Computed values

r2SCAN0 run on HoIr (Pm-3m) finished: E_form = -1.10 eV per atom; vs measured: formation enthalpy = -161 kJ/mol (298 K, high temperature calorimetry)
RPBE run on tetragonal AgGaS2 finished: unit cell dimension a = 5.872 angstrom, unit-cell edge length c = 10.713 angstrom; vs measured: a = 5.74, c = 10.27 Å (experiment)
optB86b-vdW run on zircon-type LuVO4 (I41/amd) finished: unit cell dimension a = 7.038 angstrom, unit-cell edge length c = 6.225 angstrom; vs measured: a = 7.027, c = 6.231 Å (295 K, powder XRD)
r2SCAN+rVV10 run on B2 CoAl finished: bulk modulus K = 181 GPa; vs measured: bulk modulus = 162 GPa (CsCl type)
HSEsol run on jamesonite (Pb4FeSb6S14) finished: polycrystalline shear modulus G = 17.9 GPa, aggregate Young's modulus = 45.9 GPa, isotropic transverse contraction ratio = 0.281, second-order elastic constant C11 = 61.7 GPa, second-order elastic constant C12 = 20.7 GPa, second-order elastic constant C13 = 31.5 GPa
vdW-DF-cx run on cubic Te1 Zn1 (F-43m) finished: second-order elastic constant C33 = 67.8 GPa, second-order elastic constant C44 = 30.9 GPa, second-order elastic constant C66 = 30.9 GPa; vs measured: C44 = 31.1 GPa (cubic, single crystal, 298 K)
r2SCAN0 run on tetragonal Mn1 Pt1 (P4/mmm) finished: spin magnetic moment μS on the manganese atom = 4.41 μ_B; vs measured: ordered moment = 4.3 μB (tetragonal, for Mn, 290 K)
MS2 run on orthorhombic Dy2 S3 (Pnma) finished: volume per atom = 21.1 Å³ per atom; vs measured: volume = 21.38 Å³/atom (diffraction)
rVV10 run on CsCl-type TlBr (Pm-3m) finished: second-order elastic constant C33 = 43.5 GPa, second-order elastic constant C44 = 9.6 GPa, second-order elastic constant C66 = 9.6 GPa; vs measured: C44 = 7.56 GPa (cubic, single crystal, 293 K)
r2SCAN, corrected for spin-orbit coupling run on ilmenite NaBiO3 (R-3) finished: calculated band gap = 1.75 eV; vs measured: band gap = 2.53 eV
r2SCAN+D3 run on AgAsSe2 (R-3m) finished: unit cell dimension a = 3.870 angstrom, unit-cell edge length c = 19.437 angstrom; vs measured: a = 3.915, c = 20.376 Å (diffraction)
G0W0 and the Bethe-Salpeter equation, for the lowest exciton, which may be dark or indirect run on rutile-type MgH2, with r2SCAN cell and atomic positions (remark: estimated for the indirect exciton, with the direct one at 6.58 eV) finished: calculated optical band gap energy = 5.68 eV
PBE0 run on rock-salt TiC (Fm-3m) finished: unit cell dimension a = 4.304 angstrom; vs measured: a = 4.327 Å (NaCl type, 298 K)
G₀W₀@HSE06 run on MgS (F-43m), on the r2SCAN structure finished: calculated band gap = 5.71 eV
PBE+U run on layered LiVO2 (R-3m) finished: E_form = -2.44 eV per atom
PBE+D3 run on spherocobaltite (CoCO3) (remark: D3 may have made this false) finished: volume per atom = 9.3 Å³ per atom; vs measured: volume = 9.37 Å³/atom (diffraction)
PBE0 run on rutile-type RuO2 finished: ω_max(Γ) with LO-TO splitting = 800 cm-1
r2SCAN+D3 run on B1 RbCl (remark: without LO-TO splitting) finished: highest phonon wavenumber at q = 0 (without LO–TO splitting) = 124 cm-1; vs measured: RbCl (Fm-3m): highest zone-centre phonon = 118 cm⁻¹ (film, far-infrared transmission)
r2SCAN+D3 run on rock-salt BaSe (remark: of the electrons alone, at long wavelengths) finished: optical index n = 2.19, double refraction = 0.000; vs measured: refractive index = 2.289 (at 560 nm)
B3LYP run on Li4GeS4 (Pnma) finished: calculated direct band gap = 4.08 eV; vs measured: band gap = 4.13 eV (orthorhombic)
revPBE+D3 run on spinel MnFe2O4 (Fd-3m) (remark: D3 may have made this false) finished: magnetic moment per atom = 0.71 Bohr magnetons per atom; vs measured: saturation moment per atom = 0.65 μB (spinel)
r2SCANh run on orthorhombic Ba1 Eu2 O5 Zn1 (Pnma) finished: volume per atom = 14.4 Å³ per atom; vs measured: volume = 14.48 Å³/atom (diffraction)
r2SCAN+rVV10 run on RbOs2O6 beta-pyrochlore finished: volume per atom = 14.2 Å³ per atom; vs measured: volume = 14.34 Å³/atom (2 K, diffraction)
AM05 run on tetragonal Gd1 Rh2 Si2 (I4/mmm) finished: vL = 5.86 km/s, S-wave velocity VS = 3.38 km/s, Debye temperature TD = 442 K